Calculated properties

AgInPdTi (space group F-43m, No. 216)
functional: PBE
cell volume per atom: 18 Å³ per atom

hcp Ni (space group P63/mmc)
functional: PBE
cell volume per atom: 11 Å³ per atom
experiment: Ni (Fm-3m): volume = 10.94 Å³/atom (diffraction)

Ge2SnTa (space group P3m1, No. 156)
functional: PET-OMAD-S (machine-learned potential)
cell volume per atom: 26 Å³ per atom

CuLaO6Zr2 (space group P4/mmm, No. 123)
functional: r2SCAN+D3(BJ)
cell volume per atom: 14 Å³ per atom

GeSiTi (space group F222, No. 22)
functional: PBE
cell volume per atom: 15 Å³ per atom

CaCuH3 (space group Pm-3m)
functional: SevenNet-l3i5 (machine-learned potential)
cell volume per atom: 9 Å³ per atom

CeLaFe4 (space group F-43m)
functional: PBEsol
remark: doubtful
cell volume per atom: 15 Å³ per atom

Pb6S5Se (space group C2/m, No. 12), under 4 GPa
functional: PET-OMAD-S (machine-learned potential)
cell volume per atom: 25 Å³ per atom

CSi3 (space group P-3m1, No. 164)
functional: PET-OMAD-S (machine-learned potential)
cell volume per atom: 15 Å³ per atom

AlB4GaMn4 (space group Cmmm, No. 65)
functional: PBEsol
cell volume per atom: 9 Å³ per atom

Mg14SbSn (space group Amm2, No. 38), biaxially strained by -0.8% in the (001) plane
functional: PET-OMat-S (machine-learned potential)
cell volume per atom: 23 Å³ per atom

hafnium germanate (HfGeO4) (space group Cmmm, No. 65)
functional: PW91
cell volume per atom: 11 Å³ per atom
experiment: HfGeO4 (I41/a): volume = 10.34 Å³/atom (diffraction)